Computed values

1. MnMoN₂ (P6̄m2, hexagonal), +2% biaxial strain in (112̄0), no Poisson relaxation: HSEsol largest spin moment on one atom 3.866 μB
2. Co2Ag3Ru (P2/m): GGA-PBE magnetic moment 0.67 μB per atom
3. CoNiC₄ (R3̄m, rhombohedral): LDA (remark: doubtful: it includes the strain energy of another functional's geometry) formation energy 1.70 eV per atom
4. In₂Ga₃AlN₆ (Cm, monoclinic): MACE-MPA-0 (machine-learned potential) shear modulus (Hill average) 76.66 GPa, Young's modulus (Hill average) 195.7 GPa
5. Mg₅ZnO₆ (C2/m, monoclinic), uniaxial strain ∥ [100]: -2.4%: LDA electron effective mass 0.34 electron masses
6. TaNb₂ZrN₄ (R3m, rhombohedral): GGA-PBEsol density of states within about 0.2 eV of the Fermi level 0.423 states/eV per atom
7. GaNbO₂Se₂ (Cmmm, orthorhombic): CHGNet 0.3.0 (machine-learned potential) (remark: without LO-TO splitting) highest zone-center phonon 497 cm⁻¹
8. Y₅ScTa₂O₁₄ (C2/m, monoclinic): mBJ theoretical smallest direct gap 4.523 eV
9. ordered Ge₀.₅Si₀.₅O₂ (Cmmm, orthorhombic), under an applied pressure of 6 GPa: SCAN electron effective mass 0.35 electron masses
10. ordered Mg₀.₅Zn₀.₅O (R3m, rhombohedral), +2.4% (0001) biaxial strain: GGA-PBEsol (remark: without LO-TO splitting) highest zone-center phonon 523 cm⁻¹
11. ordered Ga₀.₈₇₅Al₀.₁₂₅P₀.₃₇₅As₀.₆₂₅ (Cm, monoclinic), -1.6% (001) biaxial strain: PBE0@PBE theoretical smallest direct gap 2.437 eV
12. LiAgAuSn (F-43m): GGA-PBEsol (remark: doubtful) mean Fermi velocity 11.51 10⁵ m/s
13. B1 rubidium bromide, +3% (110) biaxial strain: GW (G₀W₀@PBE) theoretical band gap 6.49 eV; vs measured: unstrained RbBr (Fm-3m): band gap 7.2 eV
14. Ta₂NbSi₆ (C222, orthorhombic), +1.6% (001) biaxial strain: GGA-PBE density of states within about 0.2 eV of the Fermi level 0.358 states/eV per atom, energy relative to the unstrained cell 8.961 meV/atom, mean in-plane stress, positive in tension 6.007 GPa
15. H₂O (water) (P4₂nm, tetragonal), uniaxial strain ∥ [001]: +2.4%: r²SCAN+D3(BJ) (remark: doubtful) lattice constant a 3.318 Å
16. ordered Mg₀.₅Cd₀.₅C₆ (P6/mmm, hexagonal): GGA-PBEsol (remark: doubtful) density of states within about 0.4 eV of the Fermi level 0.141 states/eV per atom